First-principles data

At the MACE-MPA-0 (machine-learned potential) level, MgAu2PbSn2 (R3m) shows a volume of 25.6 Å³/atom.

According to GGA-PBEsol, AuTe2I (Pmma) (-2% biaxial strain in the (001) plane) has a volume of 29.3 Å³/atom. As measured, unstrained AuTe2I (Pmma) has a volume of 30.24 Å³/atom (diffraction).

At the MACE-MPA-0+D3(BJ) (machine-learned potential) level, Mo1 S1 Se1 (P-3m1, no. 164) shows a volume of 19.0 Å³/atom.

At the MACE-MPA-0 (machine-learned potential) level, hafnium niobium titanium oxide (HfNbTi2O8) (P2, no. 3) shows a volume of 12.9 Å³/atom.

At the GGA-PBE level, Al2 As2 Ga1 Sb1 (P3m1, no. 156) shows a volume of 25.8 Å³/atom.

According to SCAN, indium phosphide (InP) (ε_biax = -1% in the (001) plane) has a volume of 25.2 Å³/atom. In experiments on unstrained InP (F-43m), the volume is 25.27 Å³/atom (diffraction).

At the GGA-PBEsol level, ordered Sc0.8In0.2N (C2/m, no. 12) shows a volume of 11.4 Å³/atom.

According to EAM (force field), intermetallic WCo3PtNi3 (P-4m2, no. 115) (under uniaxial strain of +2% in the [110] direction) (remark: doubtful) has a volume of 11.9 Å³/atom.

According to GFN1-xTB (tight binding), Ge5 Si7 (P3m1, no. 156) has a volume of 22.9 Å³/atom.

At the revTPSS level, gray antimony (Sb) (at p = 1.5 GPa) shows a volume of 29.1 Å³/atom. Experiment gives Sb (R-3m) at ambient pressure a volume of 30.20 Å³/atom (diffraction).

At the rSCAN level, Te (Pm-3m) (-2% biaxial strain in the (001) plane) shows a volume of 31.6 Å³/atom. Measurements on unstrained Te (P3121) find a volume of 33.99 Å³/atom (diffraction).

At the MACE-MPA-0 (machine-learned potential) level, lithium barium gallium phosphide (LiBaGaP2) (I-4m2, no. 119) shows a volume of 21.9 Å³/atom.

At the PET-OMAD-S (machine-learned potential) level, ordered In0.25Al0.75N (Cm, no. 8) shows a volume of 11.6 Å³/atom.

According to DFT-LDA, copper indium aluminum oxide (Cu2InAlO4) (C2/m, no. 12) (under uniaxial strain of -0.8% in the [010] direction) has a volume of 11.4 Å³/atom.

According to MACE-MPA-0 (machine-learned potential), C1 V2 (P-3m1, no. 164) (ε_biax = +1.5% in the (0001) plane) has a volume of 11.1 Å³/atom. Measurements on unstrained C1 V2 (Pbcn) find a volume of 10.99 Å³/atom (diffraction).

At the GGA-PBE level, ordered Zr0.5Ti0.5O2 (P-4m2, no. 115) shows a volume of 10.8 Å³/atom.